Simulation summary

[r2SCAN meta-GGA] tetragonal TaCuAlH (space group P4/nmm): mass per unit volume = 9.96 g/cm^3, cohesive energy (E_coh) = 4.59 eV atom⁻¹, electronic density of states at the Fermi level N(E_F) = 0.10 per eV per atom
[GGA-PBE] cubic Laves phase YRh2: shear modulus μ = 64 GPa, Young's modulus = 168 GPa
[r2SCAN meta-GGA] monoclinic AgPtF6 (space group C2/c): theoretical band gap = 0.2 eV
[r2SCAN meta-GGA] cubic V6PtSi (space group Pm-3): mass per unit volume = 8.28 g/cm^3, signed distance to the hull of all other phases (positive above) = 16 meV atom⁻¹, cohesive energy (E_coh) = 5.28 eV atom⁻¹, electronic density of states at the Fermi level N(E_F) = 1.41 per eV per atom
[r2SCAN meta-GGA] trigonal Pt2Al3 (space group P-3m1): average volume per atom = 16 Å³/atom
[r2SCAN meta-GGA] trigonal Sr2Mn2AgAs3 (space group P3m1): magnetic moment = 0.0 μB/atom
[r2SCAN+U] orthorhombic Li2NiSiO4 (lithium nickel silicate) (space group Fmm2): magnetic moment = 0.0 μB/atom
[GGA-PBE] δ-yttrium dihydride (space group Fm-3m): mass per unit volume = 4.28 g/cm^3, signed distance to the hull of all other phases (positive above) = -26 meV atom⁻¹, cohesive energy (E_coh) = 3.62 eV atom⁻¹, electronic density of states at the Fermi level N(E_F) = 0.23 per eV per atom; vs measured: density 4.41 g/cm³
[r2SCAN+rVV10] rhombohedral Rb5CuP2 (space group R-3m): ΔE_f = -0.4 eV atom⁻¹
[r2SCAN+rVV10] Li2Ge(CN2)2 (space group P-3m1): magnetic moment = 0.0 μB/atom
[GGA-PBE] orthorhombic Cs2P3 (space group Fmmm): average volume per atom = 37 Å³/atom; vs measured: volume 35.29 Å³/atom (diffraction)
[GGA-PBE] rhombohedral LiReO4 (lithium perrhenate) (space group R3m): average volume per atom = 24 Å³/atom; vs measured: LiReO4 (P-1): volume 14.47 Å³/atom (diffraction)
[GGA-PBE] tetragonal LiMnBi (space group P4/nmm): theoretical band gap = 0.1 eV
[GGA-PBE] Sc5Ge3 (space group P63/mcm): ΔE_f = -0.8 eV atom⁻¹
[r2SCAN+rVV10] LuBr2F (space group P63/mmc): magnetic moment = 0.0 μB/atom
[GGA-PBE] cubic Ba2MgMoO6 (space group Fm-3m): average volume per atom = 14 Å³/atom
[r2SCAN meta-GGA] monoclinic Fe2SeS3 (space group Pm): theoretical band gap = 1.1 eV
[HSE06 hybrid DFT] tetragonal Tl2AgSbSe4 (space group I-42m): theoretical minimum direct band gap = 1.07 eV
[r2SCAN meta-GGA] ilmenite-type magnesium metastannate: high-frequency dielectric constant ε_∞ (r2SCAN) = 3.54
[r2SCAN meta-GGA] Mo3Re2C4 (space group R3m): K_0 = 377 GPa
[DD-r2SCANH] tetragonal Mg3Sc2Si3O12 (space group I-42d): bandgap difference (lowest direct − fundamental, DD-r2SCANH) = 0.20 eV
[r2SCAN+rVV10] tetragonal Ta3Re2S (space group P4/nmm): mass per unit volume = 16.21 g/cm^3, signed distance to the hull of all other phases (positive above) = 212 meV atom⁻¹, cohesive energy (E_coh) = 7.83 eV atom⁻¹, electronic density of states at the Fermi level N(E_F) = 0.61 per eV per atom
[r2SCAN+rVV10] AlSb2Te2Cl4 (space group P-1): average volume per atom = 31 Å³/atom
[r2SCAN+U+rVV10] Li2MoO3 (space group P-1): magnetic moment = 0.0 μB/atom
[r2SCAN meta-GGA] BiCu3S3 (space group R-3): high-frequency dielectric constant ε_∞ (r2SCAN) = 16.34
[r2SCAN meta-GGA] tetragonal WBO4 (space group I41/amd): site magnetic moment (max.) = 0.43 μ_B, saturation magnetisation μ_0M_s = 0.00 T, energy of the lowest non-ferromagnetic order relative to the ferromagnetic state = -84 meV per magnetic atom
[r2SCAN meta-GGA] monoclinic Ga8O11 (space group P21/m): mass per unit volume = 5.92 g/cm^3, cohesive energy (E_coh) = 4.83 eV atom⁻¹, electronic density of states at the Fermi level N(E_F) = 0.01 per eV per atom
[GGA-PBE] rhombohedral LuSc(BO3)2 (space group R-3c): mass per unit volume = 5.12 g/cm^3, signed distance to the hull of all other phases (positive above) = 15 meV atom⁻¹, cohesive energy (E_coh) = 6.97 eV atom⁻¹
[r2SCAN meta-GGA] monoclinic Y2Pd3ZnSi2 (space group P21): K_0 = 121 GPa
[r2SCAN meta-GGA] MgBeO2 (space group Pna21): average volume per atom = 9 Å³/atom
[optB86b-vdW] Ca3InTeI5 (space group R3m): mass per unit volume = 4.28 g/cm^3, signed distance to the hull of all other phases (positive above) = 28 meV atom⁻¹
[HSEsol] monoclinic WBr2Cl4 (space group C2/m): average volume per atom = 29 Å³/atom